{"compound": "Pb3 Sn1", "space_group": "P-4m2", "method": "PBE", "density of states N(E) averaged over approximately E_F ± 0.2 eV [states/eV per atom]": 0.274}
{"compound": "Pb4Ti2Sb2O13", "space_group": "Imm2", "system": "-1.5% biaxial strain in the (100) plane", "method": "PBE", "distance from Pb to its farthest first-shell neighbor [Å]": 2.844, "ε_⊥ (normal to the (100) plane) [%]": 1.043}
{"compound": "Al3 O6 Y1", "space_group": "R3", "system": "-1.2% uniaxial deformation along [0001]", "method": "MACE-MPA-0 (machine-learned potential)", "energy difference ΔE with respect to the unstrained lattice [meV per atom]": 1.176, "uniaxial stress σ (positive in tension) [GPa]": -3.180}
{"compound": "Al1 Br1 P1 Rb1", "space_group": "Cc", "system": "ε_biax = +1.5% in the (100) plane", "method": "vdW-DF-C09", "remark": "doubtful", "effective mass of electrons [m0]": 0.28}
{"compound": "MgGeN2", "space_group": "R3m", "method": "GW (G₀W₀@PBE)", "computed band gap E_g [eV]": 1.1, "lab value": "MgGeN2 (Pna21): band gap = 4.28 eV (film, optical transmittance)"}
{"compound": "CaZnO2", "space_group": "P-6m2", "method": "PBE", "V/N [Å³ per atom]": 14}
{"compound": "Ba2SnTe4", "space_group": "I4/mmm", "method": "MACE-MPA-0 (machine-learned potential)", "remark": "without LO-TO splitting", "highest phonon wavenumber at q = 0 (without LO–TO splitting) [1/cm]": 137}
{"compound": "ordered Mo0.875W0.125", "space_group": "Im-3m", "system": "-2% uniaxial deformation along [001]", "method": "PBEsol", "V/N [Å³ per atom]": 15}